Simulation summary

clinopyroxene ZnCaGe2O6, temperature: 300, mass of: Zn, mass: 24.3; Boltzmann equation in r2SCAN, with Zn's mass set to 24.3; average lattice thermal conductivity at 300 K (BTE, r2SCAN) with the atomic mass of one element changed: 4.47 W m⁻¹ K⁻¹; lattice thermal conductivity along the most conductive direction at 300 K (BTE, r2SCAN, atomic mass of one element changed): 6.01 W m⁻¹ K⁻¹; minimum over directions of the lattice thermal conductivity κl at 300 K from r2SCAN Boltzmann transport with mass substitution on one element: 3.32 W m⁻¹ K⁻¹; ratio of κph along the most conductive direction to that along the least conductive at 300 K with one element assigned a different mass (Boltzmann transport, r²SCAN meta-GGA): 1.81; isotopically pure average lattice thermal conductivity at 300 K (r2SCAN, BTE, one element's mass changed): 4.50 W m⁻¹ K⁻¹; mean phonon Γ/ω at 300 K (r2SCAN BTE, atomic mass of one species altered): 2.27 %
Rh5Ni3 (Cmmm, orthorhombic); r2SCAN; atomic volume: 12.8 Å³/atom
schafarzikite-type MgSb2O4; G0W0 from r2SCAN (with r2SCAN's spin-orbit coupling added); calculated minimum direct band gap (G0W0+SOC): 4.23 eV; calculated energy of the minimum direct gap above Eg in G₀W₀ with SO coupling: 0.00 eV
Bi3Au8Ca (R3m, rhombohedral), (01-12) surface; r2SCAN+rVV10; surface energy γ: 0.99 J m-2
TiNiLa2O6 (P21/c, monoclinic), (10-1) surface; r2SCAN+U; surface energy γ: 1.33 J m-2
Sc2Cu2O5 (Pna21, orthorhombic); Meep, on r2SCAN+U with the gap of HSE06; polarization extinction ratio (PER) of the wire grid at 193 nm: 12.8 dB; WGP transmittance at 193 nm: 46 %
Zn2BaO3 (Pna21, orthorhombic); DD-r2SCANH with spin-orbit coupling; energy by which the lowest direct gap exceeds the band gap with the DD-r2SCANH functional: 0.00 eV
Mg11Ba6F34 (P-1, triclinic); Boltzmann equation in r2SCAN; wave-like tunneling fraction of the lattice thermal conductivity at 300 K from the Boltzmann transport equation with r2SCAN: 40.00 %; κL,max/κL,min at 300 K (r2SCAN, BTE): 1.16; minimum over directions of the lattice thermal conductivity κl at 300 K from r2SCAN Boltzmann transport: 1.67 W m⁻¹ K⁻¹; ⟨Γ/ω⟩ (phonon BTE, r2SCAN, 300 K): 3.40 %; κl,avg at T = 300 K (r²SCAN): 1.8 W m⁻¹ K⁻¹
SnZrY (P4/nmm, tetragonal); r2SCAN (remark: the magnetic order is undecided); max. atomic moment: 0.12 Bohr magnetons; Js: 0.02 T; magnitude of the spin polarization at the Fermi level: 20 %; energy advantage of parallel spin alignment over the best alternative arrangement: 1 meV per magnetic atom
Al3AgY2 (Cm, monoclinic); PBEsol; total magnetic moment per atom: 0.00 μB per atom
Ga2MgY2 (P4/mbm, tetragonal); r2SCAN; heat of formation: -0.64 eV per atom
Co2Fe8Si (C2/m, monoclinic), (110) surface; r2SCAN; E_vac − EF: 4.16 eV
SbTeCl (P3m1, trigonal); r2SCAN; bulk modulus K: 18 GPa
Bi2Ga4O9 (P21212), temperature: 900, bands: hse06, carriers: electrons, doping: 19; r2SCAN's bands fitted to HSE06's (with spin-orbit coupling); energy gap Eg of the band structure used, at the HSE06+SOC level: 4.03 eV
Bi2ZnSr (I4/mmm, tetragonal); PBEsol; volumetric mass density: 8.35 g/cc; energy relative to competing phases: 38 meV atom⁻¹; D(EF): 0.26 per eV per atom
Ti3GeO8 (P2/m); HSEsol; total magnetic moment per atom: 0.00 μB per atom
tetragonal double perovskite GaSr2SbO6; HSE06; calculated bandgap: 3.21 eV; vs measured: band gap 3.83 eV (B-site ordered tetragonal double perovskite, powder, 300 K, diffuse reflectance)
Co2Fe7 (P-3m1, trigonal); r2SCAN; avg. imaginary dielectric constant from band-to-band transitions (800–2500 nm): 27.2; volume-normalized absorption cross-section of a small spherical particle in water, averaged over λ = 700–1350 nm: 5.38 μm² per μm³; volume-normalized absorption cross-section of a small spherical particle in water, averaged over λ = 400–700 nm: 14.5 μm² per μm³
zincblende MgTe; r2SCAN+rVV10, at 300 K with vibrations; mean atomic volume at T = 300 K (r²SCAN, lattice vibrations included): 33.62 Å³/atom; vs measured: MgTe (P63mc): volume 32.42 Å³/atom (diffraction)
CdCu2SiTe2S2 (Fmm2, orthorhombic), (111) surface; r2SCAN; surface energy γ: 0.33 J m-2
Pd3BaSb2 (C2/m, monoclinic); r2SCAN+rVV10; elastic shear modulus: 23 GPa; elastic modulus (E): 63 GPa
Co10Ge3O16 (R-3m, rhombohedral); r2SCAN+U+rVV10; bulk modulus K: 187 GPa
TaDyCa2O6 (P21/c, monoclinic); r2SCANh; atomic volume: 13.0 Å³/atom
Mo3Ti (Immm, orthorhombic); r2SCAN, from the Fermi surface; direction-averaged plasma frequency: 6.04 eV